Computed values

| compound | symmetry | measured | theory | atomic volume [A^3/atom] |
|---|---|---|---|---|
| Ca$_{2}$Pt$_{3}$O$_{8}$ | R$\bar{3}$m | volume 13.13 Å³/atom (diffraction) | DFT-r2SCAN | 13 |
| SrNi$_{3}$S$_{3}$ | P6$_{3}$/m | - | r2SCAN+rVV10 | 16 |
| potassium plumbite (K$_{2}$PbO$_{2}$) | P$\bar{1}$ | - | r2SCAN+rVV10 | 22 |
| Ta$_{2}$CrB$_{6}$ | P6/mmm | - | DFT-r2SCAN | 9 |